Calculated properties

We ran DFT (r2SCAN) on a Sr dopant on a Nb site in β-diniobium carbide (1-in-18 replacement) and found that its lattice constant a is 5.487 Å, its lattice constant c is 5.005 Å, its mean distance from the doped site to its 3 nearest neighbours is 2.469 Å and its change in volume per atom is 3.162 %.

We ran DFT (r2SCAN) on Mg₅Zn₄Al₄ (P1̄) and found that its lattice constant a is 4.034 Å, its lattice constant b is 7.893 Å and its lattice constant c is 7.893 Å.

When a S dopant on a N site in Ti₃GeN₂ (P6₃/mmc) (1-in-16 replacement) is calculated with DFT (r2SCAN), the lattice constant a is 3.031 Å, the lattice constant c is 17.91 Å, the mean distance from the doped site to its 6 nearest neighbours is 2.311 Å and the change in volume per atom is 2.364 %.

We ran DFT (r2SCAN) on RbYIn₂I₆ (R3) and found that its lattice constant a is 8.637 Å, its lattice constant c is 22.42 Å, its density is 4.008 g/cm³, its mean distance to the nearest neighbour is 3.179 Å and its mean distance from In to its 6 nearest neighbours is 3.491 Å.

When a Zn dopant on an Al site (next to 4 Rh and 4 Ru) in Ru₃RhAl₄ (P4/mmm) (1-in-16 replacement) is calculated with DFT (r2SCAN), the lattice constant a is 2.977 Å, the lattice constant c is 11.95 Å, the mean distance from the doped site to its 8 nearest neighbours is 2.591 Å and the change in volume per atom is 0.047 %.

When a Sc dopant on a Zr site (8-fold site) in Zr₅Ge₄ (P6₃/mcm) (1-in-20 replacement) is calculated with DFT (r2SCAN), the lattice constant a is 8.326 Å, the lattice constant c is 5.722 Å, the mean distance from the doped site to its 8 nearest neighbours is 2.917 Å and the change in volume per atom is 0.056 %.

We ran DFT (r2SCAN) on CaP₂N₄ (Cc) and found that its lattice constant a is 6.896 Å, its lattice constant b is 11.50 Å and its lattice constant c is 5.325 Å.

When Hf3Zr2C4N (R-3m) is calculated with DFT (r2SCAN), the lattice constant a is 3.288 Å and the lattice constant c is 40.19 Å.

When AgRhF4 (P21/c) is calculated with DFT (r2SCAN), the lattice constant a is 6.085 Å, the lattice constant b is 4.975 Å and the lattice constant c is 5.222 Å.

When a two-dimensional crystal of CoPtSe₄ is calculated with DFT (r2SCAN), the lattice constant a is 3.510 Å, the lattice constant b is 6.099 Å and the height between the outermost atoms is 2.747 Å.

When a Lu dopant on a Sc site in ScZr₂In₃ (Cmmm) (1-in-6 replacement) is calculated with DFT (r2SCAN), the lattice constant a is 4.460 Å, the lattice constant b is 13.40 Å, the lattice constant c is 4.435 Å, the mean distance from the doped site to its 12 nearest neighbours is 3.172 Å and the change in volume per atom is 0.562 %.

We ran hybrid DFT (HSE06) on a Cl dopant on a Br site (site 1 of 3) in K₂TeBr₆ (potassium hexabromotellurate) (P2₁/c) (8.33% Cl-doped) and found that its lattice constant a is 7.602 Å, its lattice constant b is 8.070 Å, its lattice constant c is 13.00 Å, its mean distance from the doped site to its nearest neighbour is 2.551 Å and its change in volume per atom is -0.864 %.

We ran DFT (r2SCAN) on a Mo dopant on a Si site in wurtz-stannite Cu₂HgSiS₄ (1-in-4 replacement) and found that its lattice constant a is 7.656 Å, its lattice constant b is 6.479 Å, its lattice constant c is 6.292 Å, its mean distance from the doped site to its 4 nearest neighbours is 2.298 Å and its change in volume per atom is 1.535 %.

When a vanadium dopant on a Cd site in zinc blende cadmium sulphide (1-in-16 replacement) is calculated with DFT (r2SCAN), the lattice constant a is 5.872 Å, the mean distance from the doped site to its 4 nearest neighbours is 2.389 Å and the change in volume per atom is -0.816 %.

When V substituting for Ti (site 2 of 2) in Zr2Ti4CrN7 (I4/mmm) (12.5% V) is calculated with DFT-PBEsol (remark: not the ground state), the lattice constant a is 3.058 Å, the lattice constant c is 29.96 Å, the mean distance from the doped site to its 6 nearest neighbours is 2.156 Å and the change in volume per atom is -0.503 %.

When SnPt₂SSe₅ (P3m1) is calculated with r2SCAN+D3(BJ), the lattice constant a is 3.723 Å and the lattice constant c is 16.76 Å.

We ran DFT (r2SCAN) on BeP2 (C2/c) and found that its lattice constant a is 10.04 Å, its lattice constant b is 10.04 Å and its lattice constant c is 7.924 Å.

We ran DFT-PBEsol on Ga₂AlN₂P (P3m1) and found that its lattice constant a is 3.349 Å and its lattice constant c is 8.488 Å.

In the lab, BaNCOI (Pnma) shows a = 8.545, b = 4.746, c = 11.601 Å (298 K, diffraction, on the paper's own axes). When BaNCOI (Pnma) is calculated with hybrid DFT (HSE06), the lattice constant a is 8.659 Å, the lattice constant b is 4.659 Å and the lattice constant c is 11.96 Å.

In experiments on Zr6RuTe2 (P-62m), a = 7.82, c = 3.622 Å (polycrystal, 295 K, synchrotron powder XRD). When Zr₆RuTe₂ (P6̄2m) is calculated with DFT (r2SCAN), the lattice constant a is 7.874 Å, the lattice constant c is 3.636 Å, the density is 7.686 g/cm³, the mean distance to the nearest neighbour is 2.851 Å and the mean distance from Te to its 9 nearest neighbours is 3.010 Å.

We ran rVV10 on a Mg dopant on a Sb site (next to 6 Se) in ScSbSe₂Te (P1) (1-in-6 replacement) and found that its lattice constant a is 4.018 Å, its lattice constant b is 7.126 Å, its lattice constant c is 10.02 Å, its mean distance from the doped site to its 6 nearest neighbours is 2.813 Å and its change in volume per atom is -2.137 %.

When CaLaSe₂ (I4₁/amd) is calculated with DFT (r2SCAN), the lattice constant a is 6.031 Å and the lattice constant c is 12.04 Å.

We ran DFT-PBEsol on NaCuMnSe₂ (Cm) and found that its lattice constant a is 6.935 Å, its lattice constant b is 4.015 Å and its lattice constant c is 7.127 Å.

We ran DFT (r2SCAN) on Sr3NiAg (C2/m) and found that its lattice constant a is 18.35 Å, its lattice constant b is 4.153 Å, its lattice constant c is 9.512 Å, its density is 3.994 g/cm³, its mean distance to the nearest neighbour is 2.877 Å and its β of the conventional cell is 99.95 °.

We ran DFT (r2SCAN) on a Si dopant on an As site (site 4 of 5) in GaAl₆P₂As₅ (Imm2) (1-in-10 replacement) and found that its lattice constant a is 3.951 Å, its lattice constant b is 3.950 Å, its lattice constant c is 39.86 Å, its mean distance from the doped site to its 4 nearest neighbours is 2.458 Å and its change in volume per atom is 0.242 %.

When a Hg dopant on an Ag site in Ag₃AsO₄ (silver(I) arsenate) (P4̄3n) (16.7% Hg-doped) is calculated with DFT (r2SCAN), the lattice constant a is 6.189 Å, the mean distance from the doped site to its 4 nearest neighbours is 2.446 Å and the change in volume per atom is 2.424 %.

When a Si dopant on a Sb site (10-fold site) in RbKAuSb (Amm2) (1-in-8 replacement) is calculated with DFT (r2SCAN), the lattice constant a is 6.780 Å, the lattice constant b is 10.70 Å, the lattice constant c is 7.894 Å, the mean distance from the doped site to its 2 nearest neighbours is 2.395 Å and the change in volume per atom is -0.885 %.

When ordered In₀.₂₅Ga₀.₇₅P₀.₅Sb₀.₅ (P4̄m2) is calculated with DFT (r2SCAN), the lattice constant a is 4.178 Å and the lattice constant c is 11.80 Å.

We ran DFT (r2SCAN) on In₂Ga₄As₅Sb (Pm) and found that its lattice constant a is 7.242 Å, its lattice constant b is 4.155 Å and its lattice constant c is 10.22 Å.

When a Fe dopant on an Ir site in CaMg₄Ir (Pmma) (1-in-4 replacement) is calculated with DFT (r2SCAN), the lattice constant a is 8.679 Å, the lattice constant b is 4.239 Å, the lattice constant c is 7.582 Å, the mean distance from the doped site to its 9 nearest neighbours is 2.800 Å and the change in volume per atom is 0.774 %.

We ran DFT (r2SCAN) on an Au dopant on a Cd site (site 1 of 3) in ordered Cd₀.₇₅Zn₀.₂₅Se (Pm) (1-in-12 replacement) and found that its lattice constant a is 6.988 Å, its lattice constant b is 4.193 Å, its lattice constant c is 7.372 Å, its mean distance from the doped site to its 4 nearest neighbours is 2.579 Å and its change in volume per atom is -0.809 %.

We ran DFT (r2SCAN) on a Tl dopant on an In site in Ir₃InB (R3̄m) (1-in-7 replacement) and found that its lattice constant a is 5.863 Å, its lattice constant c is 7.176 Å, its mean distance from the doped site to its 12 nearest neighbours is 2.969 Å and its change in volume per atom is 0.383 %.